- SrAuSi₃ (strontium gold silicide) (I4mm): LDA longitudinal speed of sound 4.92 km/s, transverse speed of sound 2.65 km/s, Debye temperature 332 K [observed: Debye temperature = 410 K (BaNiSn3 type, polycrystal, calorimetric, specific heat)]
- Li2TiGeO5 (P4/nmm), on the r2SCAN+D4 structure: r²SCAN electronic permittivity 3.51
- CaTaO₂N (calcium tantalum oxynitride) (Pmc2₁): rVV10 lattice constant a 7.872 Å, lattice constant b 5.600 Å, lattice constant c 5.726 Å
- CsSCN (caesium thiocyanate) (Pnma): vdW-DF-cx formation energy -0.51 eV per atom [observed: formation enthalpy = -50 kcal/mol (298 K, thiocyanate)]
- D8m pentavanadium trisilicide: optB88-vdW net magnetic moment 0.00 μB per atom
- AlTi₂N MAX phase: RPBE lattice constant a 3.013 Å, lattice constant c 13.737 Å [observed: a = 2.989, c = 13.614 Å (powder)]
- ferroelectric sodium nitrite: rVV10 isotropic shear modulus 12.2 GPa, isotropic Young's modulus 32.5 GPa, isotropic Poisson's ratio 0.329, elastic constant C11 38.2 GPa, elastic constant C12 26.9 GPa, elastic constant C13 12.4 GPa
- EuMg2Sb2 (P-3m1): HSE06 volume 29.9 Å³ per atom [observed: volume = 29.49 Å³/atom (diffraction)]
- monoclinic bismuth sesquioxide: optB86b-vdW volume 16.5 Å³ per atom [observed: volume = 16.51 Å³/atom (diffraction)]
- alpha-AgGaO2 (R-3m): PBE+D3 lattice constant a 3.003 Å, lattice constant c 18.688 Å [observed: a = 2.991, c = 18.555 Å (3-layer polytype, powder XRD)]
- SrMg3SiN4 (I41/a), on the r2SCAN structure: HSE06 calculated least direct gap 4.11 eV
- sanmartinite (zinc tungsten oxide): PBEsol formation energy -1.99 eV per atom [observed: formation enthalpy = -1230.9 kJ/mol (monoclinic, 298 K)]